crystal, symmetry, system, observed, theory, result
Ti5Te4, I4/m, -, volume 21.65 Å³/atom (diffraction), PBE, average volume per atom 21.6 Å³ per atom
(100)-oriented Zr5CN4 surface, C2/m, 14.0 Å thick film, -, WC, work function 3.17 eV